DFT results

When α-cristobalite O$_2$Si(1 0 0) (5.1-Å-thick slab) is calculated with PBE+D3(BJ), the calculated energy gap is 5.58 eV. As measured, bulk O2Si (amorphous, fused silica) has a band gap of 9.0 eV (298 K).

When a two-dimensional structure of rhombohedral Sb$_2$Se$_2$Te (R-3m) (thickness 1 layer) is calculated with DFT-HSE06, the calculated energy gap is 1.23 eV.

When MoSeTe (P21/m) is calculated with DFT (LDA), the calculated energy gap is 0.00 eV.

We ran DFT-PBE on tetragonal B$_5$LaP (P4mm) and found that its calculated energy gap is 0.00 eV.

We ran DFT-HSE06 on orthorhombic Al$_4$As$_2$NP (Pmm2) and found that its calculated energy gap is 1.48 eV.

We ran DFT-PBE on monoclinic Fe$_2$NiPt$_3$(0 0 1) (P2/m) (6.6-Å-thick slab) and found that its calculated energy gap is 0.00 eV.

When cubic AuPbY(1 1 0) (F-43m) (7.1-Å-thick slab) is calculated with DFT-PBE, the calculated energy gap is 0.00 eV.

When MnP-type NiSi(0 0 1) (Pnma) (5.5-Å-thick slab) is calculated with revPBE, the calculated energy gap is 0.00 eV. When bulk NiSi (Pnma) is measured, the band gap is 0 eV (metallic, no gap).

We ran HSE06@PBE on triclinic C$_2$Li$_4$OS$_5$ (P1) and found that its calculated energy gap is 2.81 eV.

When In2Al3As5 (Imm2) is calculated with DFT-PBEsol, the calculated energy gap is 0.69 eV.

When orthorhombic Cl$_4$PbSn (Pmn2$_1$) is calculated with DFT-PBE, the calculated energy gap is 3.21 eV.

We ran PW91 on B20 MnSi (P2$_1$3) and found that its calculated energy gap is 0.00 eV. As measured, MnSi (P213) has a band gap of 0 eV (a metal, no gap).

When orthorhombic AsGaIn$_2$P$_2$(0 1 0) (Imm2) (12.3-Å-thick slab) is calculated with DFT-PBEsol, the calculated energy gap is 0.90 eV.

When rhombohedral ordered Al$_{0.5}$In$_{1.5}$S$_3$ (R3) is calculated with revPBE, the calculated energy gap is 1.09 eV.

We ran DFT-r2SCAN on rhombohedral AlBN$_2$ (R3m) and found that its calculated energy gap is 3.47 eV.

When FeB-type LaSi(0 1 0) (6.0-Å-thick slab) is calculated with DFT-PBE, the calculated energy gap is 0.00 eV. Measurements on bulk LaSi (Pnma) find a band gap of 0 eV (a metal, no gap).

We ran DFT-HSE06 on a thin (110)-oriented layer of O$_4$SiTh (film thickness ~13 Å) and found that its calculated energy gap is 5.92 eV.

When orthorhombic HfO$_4$Sr$_2$(0 1 0) (Pbam) (10.3-Å-thick slab) is calculated with PBE0@PBE, the calculated energy gap is 5.05 eV.

We ran DFT-PBE on orthorhombic Ag$_2$Sr(1 1 0) (Imma) (6.0-Å-thick slab) and found that its calculated energy gap is 0.00 eV.

We ran DFT-PBEsol on a thin (10-10)-oriented layer of GaN (film thickness ~14 Å) and found that its calculated energy gap is 1.62 eV.

When a thin (100)-oriented layer of FeLaSi (thickness ≈ 8 Å, indices referred to the ordered cell) is calculated with DFT-PBEsol, the calculated energy gap is 0.00 eV.

When the (10-10) surface of wurtzite GaAs (P63mc) (7.0 Å film) is calculated with HSE06@PBE, the calculated energy gap is 1.66 eV. Experimentally, bulk GaAs (F-43m) has a band gap of 1.42 eV (300 K, bulk).

We ran DFT-HSE06 on wurtzite HgTe(10-10) (16.0-Å-thick slab) and found that its calculated energy gap is 0.78 eV. When bulk HgTe (zincblende, F-43m) is measured, the band gap is 0.0 eV (298 K, zero-gap, direct).

We ran PBE0@PBE on the (11-20) surface of K2Sn2AsSb (P3m1) (8.7 Å film) and found that its calculated energy gap is 1.73 eV.

When triclinic Br$_2$NbS$_2$ (P-1) is calculated with r2SCAN+D3(BJ), the calculated energy gap is 1.72 eV.

When triclinic Cl$_3$F$_5$I$_3$Sb (P1) is calculated with PBE+D3(BJ), the calculated energy gap is 1.42 eV.

We ran GW (G0W0@PBE) on In2AlGaN4 (P3m1) and found that its calculated energy gap is 1.34 eV.

We ran PBEsol+D3 on monoclinic ordered Mg$_{0.25}$Cd$_{0.75}$S (P2$_1$/m) and found that its calculated energy gap is 0.51 eV.

When hexagonal AsBrW (P6$_3$mc) is calculated with PBE0@PBE, the calculated energy gap is 1.84 eV.

We ran DFT-PBEsol on orthorhombic N$_2$OTi$_2$ (Cmc2$_1$) and found that its calculated energy gap is 2.10 eV.

We ran WC on cubic ordered Si$_{0.375}$Ge$_{0.625}$ (P-43m) and found that its calculated energy gap is 0.26 eV.

When a two-dimensional structure of orthorhombic ordered W$_{0.5}$Mo$_{0.5}$Se$_2$ (Pmmn) (thickness 1 layer) is calculated with HSE06+D3(BJ)-ATM, the calculated energy gap is 2.05 eV. Measurements on W0.5Mo0.5Se2 (monolayer, P63/mmc) find an optical gap of 1.63 eV (monolayer, 12 K, photoluminescence).